First-principles data

Compound  Space group  Case  Theory  Result  measured
WC-type niobium(III) nitride  -  N-site C, 1 in 18  DFT-PBEsol  unit cell dimension a 2.939 Å; c-axis lattice parameter 2.853 Å; average bond length at the dopant site (6 nearest neighbors) 2.216 Å; relative change in mean atomic volume 0.220 %  -
monoclinic IrWO₄  P2₁/c, No. 14  -  DFT-PBEsol  unit cell dimension a 5.570 Å; cell parameter along the b axis 4.617 Å; c-axis lattice parameter 5.605 Å; density 10.99 g/cc; mean nearest-neighbor separation 1.964 Å; interaxial angle β in the conventional cell 112.6 deg  -
calcite (calcium carbonate)  -  -  DFT-PBEsol  unit cell dimension a 5.006 Å; c-axis lattice parameter 16.86 Å; density 2.725 g/cc; mean nearest-neighbor separation 1.506 Å; average distance from Ca to its 6 nearest neighbors 2.350 Å  a = 4.99, c = 17.1 Å (calcite), density = 2.7 g/cm³ (298 K)
trigonal SnHfSe₄  P3̄m1, No. 164  -  r2SCAN+D3(BJ)  unit cell dimension a 3.785 Å; c-axis lattice parameter 24.89 Å  -
tetragonal CuSnO₂  P4mm, No. 99  Cu-site In, 1 in 8  rVV10  unit cell dimension a 3.885 Å; c-axis lattice parameter 4.340 Å; average bond length at the dopant site (4 nearest neighbors) 2.226 Å; relative change in mean atomic volume 1.259 %  -
trigonal MoWS₃Te  P3m1, No. 156  -  PBE+D3(BJ)  unit cell dimension a 3.233 Å; c-axis lattice parameter 25.09 Å  -
monoclinic Gd₃LaO₆  Pm, No. 6  O-site P (site 1 of 6), 1 in 18  DFT-PBE  unit cell dimension a 6.218 Å; cell parameter along the b axis 3.789 Å; c-axis lattice parameter 6.710 Å; average bond length at the dopant site (12 nearest neighbors) 3.011 Å; relative change in mean atomic volume 5.273 %  -
orthorhombic Sn (elemental tin)  Cmcm, No. 63  -  DFT-PBEsol  unit cell dimension a 4.617 Å; cell parameter along the b axis 7.980 Å; c-axis lattice parameter 7.576 Å; density 5.650 g/cc; mean nearest-neighbor separation 2.827 Å; average distance from Sn to its 4 nearest neighbors 2.830 Å  Sn (β (white), I41/amd): density = 7.31 g/cm³ (293 K)
trigonal SnGe₃  P3̄m1, No. 164  Ge-site Sb (site 2 of 3), 1 in 24  DFT-r2SCAN  unit cell dimension a 4.202 Å; c-axis lattice parameter 13.77 Å; average bond length at the dopant site (4 nearest neighbors) 2.759 Å; relative change in mean atomic volume 1.910 %  -
monoclinic WSTe  Cm, No. 8  -  PBE+D3(BJ)  unit cell dimension a 13.57 Å; cell parameter along the b axis 3.335 Å; c-axis lattice parameter 10.28 Å; density 8.862 g/cc; mean nearest-neighbor separation 2.502 Å; interaxial angle β in the conventional cell 123.9 deg  -
monoclinic Ti₅ZrN₆  C2/m, No. 12  -  DFT-PBEsol  unit cell dimension a 13.18 Å; cell parameter along the b axis 3.019 Å; c-axis lattice parameter 6.042 Å  -
SbSeI  Pnma  Te substituting for I, 1 in 8  PBE+D3(BJ)  unit cell dimension a 8.624 Å; cell parameter along the b axis 4.106 Å; c-axis lattice parameter 10.31 Å; average bond length at the dopant site (2 nearest neighbors) 3.018 Å; relative change in mean atomic volume -0.907 %  -
monoclinic PdTa₂S₆  C2/m, No. 12  -  PBE+D3(BJ)  unit cell dimension a 11.58 Å; cell parameter along the b axis 3.247 Å; c-axis lattice parameter 9.850 Å  a = 11.787, b = 3.272, c = 9.971 Å (diffraction, on the paper's own axes)
trigonal Cd₂STe  P3m1, No. 156  -  DFT-PBEsol  unit cell dimension a 4.338 Å; c-axis lattice parameter 7.125 Å; density 5.499 g/cc; mean nearest-neighbor separation 2.592 Å; separation of the closest pair of atoms 2.513 Å  -
trigonal Al₅InP₆  P3m1, No. 156  -  DFT-PBEsol  unit cell dimension a 3.915 Å; c-axis lattice parameter 19.19 Å  -
orthorhombic NbTaAsP  Imm2, No. 44  Nb-site Ti, 20% Ti  DFT (LDA)  unit cell dimension a 3.331 Å; cell parameter along the b axis 3.375 Å; c-axis lattice parameter 11.39 Å; average bond length at the dopant site (6 nearest neighbors) 2.518 Å; relative change in mean atomic volume -0.414 %  -